{"compound": "MgNiP", "space_group": "P63/mmc", "method": "r²SCAN", "atomic volume [Å3/atom]": 14.7}
{"compound": "Mg3SSe2", "space_group": "P3m1", "method": "r²SCAN+D3(BJ)-ATM", "remark": "without LO-TO splitting", "ω_max(Γ) [cm⁻¹]": 388}
{"compound": "silver(I) metaphosphate", "space_group": "C2/m", "method": "GGA-PBEsol", "remark": "without LO-TO splitting", "ω_max(Γ) [cm⁻¹]": 868}
{"compound": "Zr₃HfCu₂", "space_group": "P4/mmm", "method": "GGA-PBEsol", "remark": "without LO-TO splitting", "ω_max(Γ) [cm⁻¹]": 187}
{"compound": "CaRu2GeAs", "space_group": "I4mm", "system": "+1% biaxial strain in the (100) plane, other dimensions held", "method": "r²SCAN", "lowest zone-center optical phonon frequency (negative if imaginary) [cm⁻¹]": 139.1}
{"compound": "Mg₄ZnSe₅", "space_group": "R3m", "system": "pressurized to 6 GPa", "method": "r²SCAN", "atomic volume [Å3/atom]": 23.2}
{"compound": "Rh₂CuV", "space_group": "Fm3̄m", "system": "fixed Rh₂CuPb cell", "method": "GGA-PBEsol", "remark": "without LO-TO splitting", "ω_max(Γ) [cm⁻¹]": 157}
{"compound": "Mg₂PbGeSb₄", "space_group": "I4̄", "method": "MACE-MPA-0 (machine-learned potential)", "atomic volume [Å3/atom]": 34.5}
{"compound": "Fe5Ni", "space_group": "P4/mmm", "system": "+3% uniaxial strain along [001]", "method": "WC", "remark": "not the ground state", "magnetic moment [Bohr magnetons per atom]": 2.13}
{"compound": "lead hafnium oxide", "space_group": "P2₁/m", "method": "HSE", "calculated minimum vertical band gap [eV]": 3.764, "lab value": "PbHfO3 (perovskite, Pbam): band gap 3.4 eV (optical measurement)"}
{"compound": "ScAl2N3", "space_group": "I-4m2", "method": "PET-OMat-S (machine-learned potential)", "C44 [GPa]": 88.22, "ν (Hill average)": 0.300, "longitudinal sound velocity vl (polycrystalline) [km/s]": 9.105, "polycrystalline transverse sound velocity [km/s]": 4.868, "Debye temperature from elastic wave velocities [K]": 708.8}
{"compound": "RbMgH₂F", "space_group": "P4/mmm", "method": "r²SCAN", "static εr": 8.0}
{"compound": "CuAg₃Si₂Se₆", "space_group": "P1", "method": "PET-OMat-S (machine-learned potential)", "atomic volume [Å3/atom]": 24.4}
{"compound": "Zr₈TaW", "space_group": "P1̄", "method": "vdW-DF3-opt1", "remark": "doubtful: the cell and its end members may not have kept one structure", "excess enthalpy over a mechanical mixture of I4/m Zr₄W and I4/m Zr₄Ta [meV atom⁻¹]": -2.222}
{"compound": "TaNbSSe₃", "space_group": "P3m1", "method": "r²SCAN+D3(BJ)", "calculated density [g/cm^3]": 6.969, "average nearest-neighbor distance [angstrom]": 2.552, "cell parameter a [angstrom]": 3.419, "c-axis length [angstrom]": 12.78, "⟨d⟩ from the Nb site to its 6 NNs [angstrom]": 2.589}
{"compound": "TaZrCGe", "space_group": "P-6m2", "method": "GGA-PBEsol", "lowest zone-center optical phonon frequency (negative if imaginary) [cm⁻¹]": 78.50, "ρab (phonon-limited, 300 K) [micro-ohm cm]": 33.65, "c-axis ρe-ph at room temperature [micro-ohm cm]": 74.36, "total EPC strength λ": 0.782, "conduction-electron mean free path at room temperature [nm]": 3.645}